Simulation summary

* ordered InP0.5As0.5 (space group Pmm2), +3% biaxial strain in the (001) plane: GFN1-xTB (tight binding) E(ε) − E(0) 8.715 meV per atom, mean in-plane stress σ∥ (positive = tensile) 1.708 GPa
* NbMoN2Br2 (space group P-6m2): DFT (LDA) electronic density of states near the Fermi level (within about 0.2 eV) 0.882 states/eV per atom
* HfZr2Nb2N5 (space group R3m): PW91 electronic density of states near the Fermi level (within about 0.2 eV) 0.356 states/eV per atom
* SrIn2 (space group P63/mmc), +2% uniaxial strain along [1-100], other dimensions held: PET-OMAD-S (machine-learned potential) E(ε) − E(0) 2.539 meV per atom, axial stress under uniaxial loading (tensile positive) 1.376 GPa
* Ag2CuBi (space group P3m1): MACE-MPA-0 (machine-learned potential) Voigt–Reuss–Hill shear modulus 7.40 GPa, Hill Young's modulus EH 21.33 GPa, single-crystal elastic constant C11 67.32 GPa, single-crystal elastic constant C12 53.98 GPa, single-crystal elastic constant C13 57.20 GPa, single-crystal elastic constant C33 82.72 GPa
* Li2CuMn3O8 (space group R-3m): RPBE maximum site-projected spin moment 2.720 μB
* ordered CuIn0.5Ga0.5O2 (space group P-3m1), +2.4% biaxial strain in the (0001) plane, other dimensions held: MACE-MPA-0 (machine-learned potential) (remark: without LO-TO splitting) highest phonon wavenumber at q = 0 (without LO–TO splitting) 627 cm⁻¹
* Cd6ZnS7 (space group Cm), +2.25% shear strain between [100] and [010]: DFT-PBEsol electron effective mass 0.12 m_e
* SbTaCl8 (space group Cmmm): HSE06@PBE calculated minimum direct band gap 2.187 eV
* HfSnSi2O8 (space group Pmmm): DFT-PBEsol calculated minimum direct band gap 1.893 eV
* Sr3SiS (space group P3m1), at 2 GPa: DFT-PBE calculated minimum direct band gap 0.643 eV
* hexagonal BN, +1% biaxial strain in the (0001) plane: GW (G0W0 from PBE) calculated minimum direct band gap 4.821 eV [experimental value: BN (hexagonal (layered), P63/mmc): smallest direct gap 6.42 eV (film, 300 K, photocurrent excitation spectroscopy)]
* Si2P2O (space group Cmc21): DFT-PBE transverse elastic wave velocity in the polycrystal 3.946 km/s, elastic-constant Debye temperature TD 483.2 K
* GeSi2 (space group Cm), at 6 GPa: DFT-PBE (remark: doubtful) electron effective mass 0.28 m_e
* half-Heusler TaFeSb: WC mh* (harmonic average over directions) 0.922 m_e, Voigt–Reuss–Hill shear modulus 95.42 GPa, Hill Young's modulus EH 245.1 GPa, single-crystal elastic constant C11 354.4 GPa, single-crystal elastic constant C12 107.1 GPa
* wurtzite GaSb (space group P63mc): DFT-PBEsol (remark: without LO-TO splitting) highest phonon wavenumber at q = 0 (without LO–TO splitting) 223 cm⁻¹ [experimental value: GaSb (F-43m): highest zone-centre phonon 226 cm⁻¹ (by Raman scattering, on a bulk sample)]
* magnesite (MgCO3) (space group R-3c), +3.6% uniaxial strain along [11-20]: PET-OMat-S (machine-learned potential) E(ε) − E(0) 7.526 meV per atom, axial stress under uniaxial loading (tensile positive) 6.614 GPa
* IrNi3Si4 (space group Pm): MS2 (remark: doubtful: it includes the strain energy of another functional's geometry) E_f -0.40 eV atom⁻¹
* SnSiWO6 (space group R3): DFT-PBE calculated minimum direct band gap 1.754 eV
* Cu3ZnF8 (space group Cmmm): DFT-PBEsol crystallographic density Dx 4.993 g/cm3, nearest-neighbor distance averaged over all atoms 2.003 angstrom, lattice parameter a 6.585 angstrom, unit-cell parameter b 6.613 angstrom, cell length c 6.232 angstrom, ⟨d⟩ from the Cu site to its 6 NNs 2.012 angstrom
* MgZn2O3 (space group P-3m1): DFT-PBE volume 10.0 Å3/atom
* GeSi3 (space group P21/m): DFT-PBEsol lattice parameter a 6.385 angstrom, unit-cell parameter b 3.863 angstrom, cell length c 6.690 angstrom, crystallographic density Dx 3.158 g/cm3, nearest-neighbor distance averaged over all atoms 2.362 angstrom, β (conventional cell) 90.02 deg
* Ru5Rh (space group P-6m2): DFT-PBEsol lattice parameter a 2.693 angstrom, cell length c 12.77 angstrom, crystallographic density Dx 12.59 g/cm3, nearest-neighbor distance averaged over all atoms 2.620 angstrom
* LiBiHf2O6 (space group Fm-3m): MACE-MPA-0 (machine-learned potential) lowest optical phonon frequency at Γ (imaginary shown as negative) -265.7 cm⁻¹